DFT results

compound & symmetry & case & theory & remark & result & lab value \\
\hline
ordered Cd$_{0.5}$Zn$_{0.5}$Te & #8 & $\mathrm{Te_{i}}$ defect & r2SCAN+rVV10 with HSE06 band edges & - & emission bandwidth at 300 K for electron capture by a center of charge +1 0.21 eV & - \\
O$_3$SrV & #11 & (010) surface plane, top layer O3SrV, then O3SrV & r2SCAN+U & - & V magnetic moment (topmost sites, within atomic spheres) 0.71 μB & - \\
YCu2O4 & I41/a & (211) surface, ending in O over YO2, from the bulk band edges & DFT-r2SCAN & - & ionisation energy 5.28 eV & - \\
Sc0.733Y0.267Se & Fm-3m & random alloy & DFT-r2SCAN & - & ΔE$_f$ -1.84 eV atom⁻¹ & - \\
O$_5$S$_2$Sm$_2$Ti$_2$ & #139 & substitutional vanadium impurity at the titanium site & DFT-HSE06 & 4f levels left out & (0/+1) level relative to the valence band maximum 0.05 eV; (0/+1) level's depth below the conduction band minimum 1.92 eV; (-1/0) level relative to the valence band maximum 0.93 eV; (-1/0) level's depth below the conduction band minimum 1.04 eV & - \\
double perovskite strontium magnesium molybdate & #87 & small electron polaron & DFT-r2SCAN & - & trapping energy E$_{trap}$ 0.34 eV; energy level below the conduction band minimum 1.19 eV; energy cost of the lattice distortion 0.85 eV & - \\
L21 Au$_2$InTh & - & (111) surface plane, top layer a half-occupied layer of In, then Au & DFT-r2SCAN & - & work function Φ 4.23 eV & - \\
ZrS2 & R-3m & (0001) surface, ending in S over Zr, S and S, from the bulk band edges & r2SCAN+rVV10 & - & ionisation energy 6.59 eV & ZrS2 (P-3m1): ionisation energy 6.9 eV (single crystal, (001) face, photoemission threshold) \\
CaLa2Se3 & P-3m1 & (10-10) surface, ending in half a plane of CaSe over LaSe & r2SCAN+rVV10 & - & work function Φ 3.28 eV & - \\
Ba$_2$Pt & #164 & - & r2SCAN+rVV10 & - & atomic volume 44.6 Å³/atom & - \\
silicon diselenide (SiSe$_2$) & #14 & $\mathrm{Si_{i}}$ defect, at the chemical potential limit most favorable to the defect & r2SCAN+rVV10 with HSE06 band edges & - & formation energy at the VBM for charge state +2 0.33 eV; formation energy at the VBM for charge state +1 1.10 eV; formation energy at the VBM for charge state 0 2.02 eV; formation energy at the VBM for charge state -1 4.29 eV; formation energy at the VBM for charge state -2 7.07 eV & - \\
1T-hafnium diselenide & #164 & $\mathrm{Va_{Se}}$ defect & DFT-HSE06 & further charges may be stable & (+1/+2) level relative to the valence band maximum 1.12 eV; (+1/+2) level's depth below the conduction band minimum 0.05 eV; (0/+1) level relative to the valence band maximum 1.16 eV; (0/+1) level's depth below the conduction band minimum 0.01 eV & - \\